First-principles data

compound & space group & case & method & θD from the mean sound velocity [K] & expt. \\
\hline
alpha-titanium & P63/mmc & - & DFT-PBEsol & 402.2 & Debye temperature = 430 K (approximate) \\
TiHfCO & P4/mmm & - & DFT-PBEsol & 596.5 & - \\
HfWC & P3m1 & - & DFT-r2SCAN & 404.1 & - \\
merenskyite (palladium ditelluride) & - & at 2 GPa & DFT-PBEsol & 237.3 & PdTe2 (layered transition metal dichalcogenide, P-3m1) at ambient pressure: Debye temperature = 212 K (single crystal, calorimetric, relaxation calorimetry) \\
TaNbC2 & P4/nmm & 2 + 2 superlattice & DFT-PBEsol & 652.9 & - \\
anatase titanium(IV) oxide & - & at 2.5 GPa & DFT-PBEsol & 574.9 & TiO2 (phase not stated) at ambient pressure: Debye temperature = 760 K (limit as T approaches 0 K) \\
tantalum monophosphide (TaP) & P-6m2 & - & DFT-PBEsol & 454.1 & - \\
B2 ScCd & - & - & DFT-r2SCAN & 296.4 & - \\
HfNbSi & P3m1 & - & DFT-r2SCAN & 295.6 & - \\
CaLi & Pm-3m & - & DFT-PBEsol & 281.6 & - \\
calcium magnesium nitride (CaMg2N2) & P-3m1 & - & DFT-PBEsol & 714.5 & - \\
D022 NbPd3 & I4/mmm & - & DFT-PBEsol & 391.9 & - \\
zinc silicon nitride (ZnSiN2) & R3m & - & vdW-DF & 645.3 & - \\
TiSiCN & P4/mmm & - & DFT-PBEsol & 893.6 & - \\
Ga3P2N & I-4m2 & - & DFT-PBEsol & 464.8 & - \\
ZrTiC & R3m & - & DFT-PBEsol & 505.8 & - \\
InGaBN3 & Imm2 & - & PET-OMat-S (machine-learned potential) & 517.1 & - \\
AgCuAl2 & P-6m2 & - & DFT-PBEsol & 352.2 & - \\
delta-HAlO2 & Pmn21 & - & DFT-PBEsol & 1117 & - \\
TaWN & P3m1 & - & DFT-r2SCAN & 259.7 & - \\
Rh3Ni & P-6m2 & - & DFT-PBEsol & 425.1 & - \\
TiSi2C3 & I-4m2 & - & DFT-PBEsol & 722.0 & - \\
B2 ruthenium monoaluminide & Pm-3m & - & DFT-PBEsol & 533.1 & - \\
CuAu-type NbIr & - & - & DFT-PBEsol & 371.8 & - \\
TaSiC2 & P-4m2 & - & DFT-PBEsol & 394.7 & - \\
ordered Mg0.5Cd0.5Se & P3m1 & - & DFT-PBEsol & 200.1 & - \\
AlBAs2 & R3m & - & DFT-PBEsol & 468.7 & - \\
ordered Si0.5Ge0.5 & Imm2 & - & PET-OMAD-S (machine-learned potential) & 366.3 & - \\
NiCuAl2 & P4/mmm & - & DFT-PBEsol & 490.6 & - \\
Mo3Ag & Pm-3m & - & DFT-r2SCAN & 398.4 & - \\
PbCl2-type barium dibromide & - & - & DFT-PBEsol & 151.0 & - \\
YGaN2 & P-4m2 & - & DFT-PBE & 355.4 & - \\